Calculated properties

compound & space group & system & functional & remark & result & observed \\
\hline
SrAl$_2$S$_4$ & I422, no. 97 & +0.8% biaxial strain in the (110) plane & DFT-r2SCAN & - & theoretical direct gap E$_g$,dir 4.406 eV & - \\
Sr$_2$Mg$_3$O$_5$ & Immm, no. 71 & +0.8% uniaxial strain along [001] & DFT-HSE06 & - & minimum optical phonon frequency ω$_{min}$ at the Γ point (imaginary modes negative) -101.0 cm-1 & - \\
Cu$_2$InGaTe$_4$ & I$\bar{4}$, no. 82 & +0.75% biaxial strain in the (110) plane & DFT-PBEsol & - & minimum optical phonon frequency ω$_{min}$ at the Γ point (imaginary modes negative) 52.17 cm-1 & - \\
rock-salt InAs & - & -1% biaxial strain in the (001) plane & PET-OMat-S (machine-learned potential) & without LO-TO splitting & maximum zone-center phonon frequency (no LO-TO splitting) 109 cm-1 & unstrained InAs (F-43m): highest zone-centre phonon = 216.3 cm⁻¹ (Raman line scan) \\
In$_4$AlGaN$_6$ & Pm, no. 6 & +2% uniaxial strain along [100], other dimensions held & optB88-vdW & - & theoretical direct gap E$_g$,dir 0.150 eV & - \\
Y$_2$Sc$_6$C & Fm$\bar{3}$m, no. 225 & on the lattice of Y2Sc6O & DFT-PBEsol & - & mean nearest-neighbor separation 2.486 Å; avg. NN distance at the C site (6 neighbors) 2.256 Å & - \\
NbMoW2 & P4/mmm & - & DFT-r2SCAN & - & cell length a 4.513 Å; lattice parameter c 3.193 Å; crystallographic density D$_x$ 14.21 g/cm3; mean nearest-neighbor separation 2.764 Å; average bond length from W to its 8 closest atoms 2.764 Å; average bond length from Mo to its 8 closest atoms 2.764 Å & - \\
Cd2HgSTe2 & Imm2 & - & DFT-PBEsol & - & minimum optical phonon frequency ω$_{min}$ at the Γ point (imaginary modes negative) 21.20 cm-1 & - \\